Computed values

| Crystal | Symmetry | System | observed | Theory | Remark | Result |
|---|---|---|---|---|---|---|
| CuPRu | F$\bar{4}$3m | - | - | PET-OMAD-S (machine-learned potential) | - | mean atomic volume 13 Å³/atom |
| NbRu$_5$ | Cmmm | - | - | SevenNet-l3i5 (machine-learned potential) | - | enthalpy of formation 0.0 eV atom⁻¹ |
| CdPd$_7$ | Fm$\bar{3}$m | -2.4% uniaxial strain along [110] | - | r2SCAN | - | density of states within about 0.2 eV of the Fermi energy 1.333 states/eV per atom; strain energy per atom 4.313 meV per atom; uniaxial stress (tension positive) -4.065 GPa |
| Ca$_4$Pt | Pm$\bar{3}$m | - | - | LDA | - | density of states within about 0.2 eV of the Fermi energy 0.654 states/eV per atom |
| AuSiY | P6$_3$mc | - | volume 20.03 Å³/atom (diffraction) | rSCAN | - | mean atomic volume 21 Å³/atom |
| GaAl3Sb4 | P-4m2 | - | - | PBEsol | without LO-TO splitting | highest optical phonon frequency at Γ 335 cm^-1 |
| WGeSi | C2/c | - | - | PET-OMat-S (machine-learned potential) | - | mean atomic volume 15 Å³/atom |
| SrH2GeO2BrCl | Cm | - | - | rMGGAC | - | computed minimum direct band gap 3.397 eV |
| AsF$_6$NS$_2$ | C2/m | at 1.5 GPa | - | HISS | - | computed minimum direct band gap 3.478 eV |
| Cu2HgGeS2Te2 | C2 | -1% biaxial strain in the (010) plane | - | HSE06 | - | mean atomic volume 24 Å³/atom |
| NaO$_6$PbScTi | R3 | - | - | PBEsol | - | bulk elastic modulus 136 GPa |
| Zr2Se | P63/mmc | +0.5% biaxial strain in the (11-20) plane | unstrained Zr2Se (Pnnm): volume 19.91 Å³/atom (diffraction) | r2SCAN | - | mean atomic volume 22 Å³/atom |
| ordered PtCd$_{0.5}$Zn$_{0.5}$ | Pmmm | - | PtCd0.5Zn0.5 (P4/mmm): volume 15.22 Å³/atom (diffraction) | PBEsol | - | mean atomic volume 15 Å³/atom |
| Na2CdSnSe2S2 | C2 | - | - | MACE-MPA-0 (machine-learned potential) | - | bulk elastic modulus 27 GPa |
| Si3C | P-4m2 | -0.8% biaxial strain in the (001) plane | - | PET-OMat-S (machine-learned potential) | - | mean atomic volume 15 Å³/atom |
| Ag$_2$HgS$_2$SnTe$_2$ | Fmm2 | - | - | PBEsol | - | bulk elastic modulus 50 GPa |
| InGa2B2P5 | R3m | - | - | PBEsol | - | lowest zone-center optical phonon frequency (negative if imaginary) 49.27 cm^-1 |
| antimonselite (Sb$_2$Se$_3$) | - | - | highest zone-centre phonon 213.3 cm⁻¹ (orthorhombic Pbnm, single crystal, Raman spectroscopy) | LDA | without LO-TO splitting | highest optical phonon frequency at Γ 215 cm^-1 |
| Cu3In | Pm-3m | - | - | PBEsol | - | mean atomic volume 14 Å³/atom |
| NaMnCl3 | R-3 | +1.5% biaxial strain in the (11-20) plane | - | HSE06 | - | lowest zone-center optical phonon frequency (negative if imaginary) 83.90 cm^-1 |
| Na2S2O5 | P21/m | - | Na2S2O5 (P21/c): volume 14.71 Å³/atom (153 K, diffraction) | PBEsol | - | mean atomic volume 14 Å³/atom |
| InGa2AlN2P2 | Pm | - | - | MS1 | - | enthalpy of formation -0.3 eV atom⁻¹ |
| Fe$_5$W$_3$ | P4/mmm | at 4.5 GPa | - | EAM (force field) | without LO-TO splitting | highest optical phonon frequency at Γ 275 cm^-1 |
| ordered Cd$_{0.2}$Mg$_{0.8}$S$_{0.4}$Se$_{0.6}$ | Imm2 | - | - | PBEsol | - | mean atomic volume 25 Å³/atom |